BaAg2Ge3 (P6/mmm) by SevenNet-l3i5 (machine-learned potential) => volume 23 Å^3/atom
YVOSe2 (C2/m), spins alternating (001) planes by DFT (PBEsol) => DOS within ~0.2 eV of EF 0.779 states/eV per atom, max. atomic spin moment ms 1.781 Bohr magnetons, energy relative to the ferromagnetically initialized configuration 37.17 meV per V atom
ordered Ta0.5Nb0.5Se4 (P422) by PET-OMat-S (machine-learned potential) => bulk modulus K 51 GPa
Cd2PbSiBi4 (I-42m) by PET-OMat-S (machine-learned potential) => elastic constant C44 16.63 GPa, ν_VRH 0.357, polycrystalline longitudinal sound velocity 2.540 km/s, aggregate shear-wave velocity VS 1.198 km/s, elastic Debye temperature θD 119.1 K
RuNi6Ag3 (P3m1) by r2SCAN meta-GGA => E_form 0.2 eV per atom
WRh (Pmma) by HSE06 hybrid DFT => bulk modulus K 331 GPa
Pb2Hg2S3Te (Pmmm) by SevenNet-l3i5 (machine-learned potential) => lowest optical phonon frequency at Γ (imaginary shown as negative) -101.4 cm⁻¹
SrCd4Ge3 (P4/mmm) by SevenNet-0 (machine-learned potential) => volume 25 Å^3/atom
Pt2Al (Pmma), biaxial ε∥ = +3%, (001) plane by r2SCAN+rVV10 => DOS within ~0.4 eV of EF 0.267 states/eV per atom
K2PbZn2S4 (C2/m) by SevenNet-l3i5 (machine-learned potential) => lowest optical phonon frequency at Γ (imaginary shown as negative) 41.08 cm⁻¹
CuPdSn6 (R-3), on the lattice of CuAuSn6 by DFT (PBEsol) => bulk modulus K 60 GPa
Ti2Mo2N3 (I4/mmm) by SOGGA => E_form -1.3 eV per atom
Na2CdPbO4 (P2/m) by WC => average electron effective mass 0.27 mₑ
LaVMnP2 (I-4m2) by DFT (PBEsol) => volume 17 Å^3/atom
AlB2 (P6/mmm), +2% uniaxial strain along [11-20] by HSE06 hybrid DFT => volume 9 Å^3/atom
LaZrP2 (R-3m) by r2SCAN meta-GGA => volume 22 Å^3/atom
IrC6N6H3 (P-31m) by DD-RSH-CAM => calculated smallest valence-to-conduction band gap at the same k-point 9.300 eV
C3H9ClSi (P2_1/m), at a pressure of 1 GPa by r2SCAN+D3(BJ) => volume 10 Å^3/atom; vs lab value: C3H9ClSi (P21/m) at ambient pressure: volume = 11.72 Å³/atom (157 K, diffraction)
MnV5B8 (C2), biaxial ε∥ = -1.5%, (100) plane by r2SCAN meta-GGA (remark: doubtful) => max. atomic spin moment ms 2.145 Bohr magnetons
CoNiGeSi (Pm), +1% equibiaxial strain in (001), other strain components zero by r2SCAN meta-GGA => DOS within ~0.2 eV of EF 0.319 states/eV per atom, strain energy 3.146 meV atom⁻¹, average in-plane normal stress (+ tensile, − compressive) 4.090 GPa
NaLiBeGeSe4 (I-4), +1% uniaxial deformation along [001], cell otherwise fixed by revTPSS => average electron effective mass 0.70 mₑ
Mo3VS8 (Pmm2) by r2SCAN+rVV10 => cell parameter a 3.174 Å, b-axis lattice constant 12.22 Å, unit cell dimension c 5.505 Å, mass per unit volume 4.632 g/cm3, mean nearest-neighbor separation 2.380 Å
Sr2VPtO6 (Fm-3m) by PET-OMAD-S (machine-learned potential) => bulk modulus K 171 GPa
CdMnSe2 (Cm), biaxial ε∥ = +1.6%, (001) plane by PBE0 => magnetic moment per atom 0.0 Bohr magnetons per atom